DFT results

When Au2Ag5Al in Pbam, orthorhombic is calculated with r²SCAN, the a-axis lattice constant is 5.746 angstrom, the b is 11.49 angstrom and the lattice parameter c is 4.122 angstrom.
When Ru substituting for Ir in IrNi7 in Fm-3m (1 in 4) is calculated with r²SCAN, the a-axis lattice constant is 7.087 angstrom, the mean distance between the dopant and its 12 nearest neighbours is 2.501 angstrom and the relative change in mean atomic volume is -0.051 %.
When a Fe_Mn center (next to 3 Mn, 12 Ni and 1 Sc) in ScMn3Ni8 in P3m1, trigonal (site fraction 1/9) is calculated with PBEsol, the a-axis lattice constant is 4.669 angstrom, the lattice parameter c is 7.595 angstrom, the mean distance between the dopant and its 16 nearest neighbours is 2.739 angstrom and the relative change in mean atomic volume is -0.315 %.
When Sr2RuGa6 in P-3, trigonal is calculated with r²SCAN, the a-axis lattice constant is 6.020 angstrom and the lattice parameter c is 5.836 angstrom.
When MgPb5SSe5 in P2/m is calculated with r²SCAN, the a-axis lattice constant is 7.421 angstrom, the b is 4.261 angstrom and the lattice parameter c is 10.46 angstrom.
We ran PBEsol on Mn3Fe4 in Fmm2, orthorhombic and found that its a-axis lattice constant is 2.760 angstrom, its b is 3.915 angstrom and its lattice parameter c is 27.73 angstrom.
We ran r²SCAN on an Au_Rh center (next to 8 Mg and 4 Rh) in Mg2WRh3 in P4/mmm, tetragonal (site fraction 1/12) and found that its a-axis lattice constant is 2.916 angstrom, its lattice parameter c is 10.50 angstrom, its mean distance between the dopant and its 12 nearest neighbours is 2.781 angstrom and its relative change in mean atomic volume is 1.304 %.
When LaCo in P63/mmc, hexagonal is calculated with PBEsol, the a-axis lattice constant is 4.668 angstrom and the lattice parameter c is 4.567 angstrom.
We ran r²SCAN on Cd6SeTe5 in R3, rhombohedral and found that its a-axis lattice constant is 7.944 angstrom and its lattice parameter c is 22.55 angstrom.
We ran PBEsol on ErPd2Si2 in I4/mmm, tetragonal and found that its a-axis lattice constant is 4.091 angstrom, its lattice parameter c is 9.930 angstrom, its calculated density is 8.716 g cm⁻³, its mean nearest-neighbor separation is 2.525 angstrom and its min. internuclear distance is 2.318 angstrom. Experimentally, it has a = 4.099, c = 9.876 Å (tetragonal ThCr2Si2-type, 300 K, powder X-ray diffraction).
When a Ca_Mg center (6-fold site) in Mg2PdO4 in Imma, orthorhombic (site fraction 1/16) is calculated with r²SCAN, the a-axis lattice constant is 5.974 angstrom, the b is 6.065 angstrom, the lattice parameter c is 8.561 angstrom, the mean distance between the dopant and its 6 nearest neighbours is 2.249 angstrom and the relative change in mean atomic volume is 1.641 %.
We ran r²SCAN on Ti2MoGa2 in P4/mbm, tetragonal and found that its a-axis lattice constant is 6.769 angstrom, its lattice parameter c is 3.416 angstrom, its calculated density is 7.025 g cm⁻³, its mean nearest-neighbor separation is 2.522 angstrom and its min. internuclear distance is 2.436 angstrom.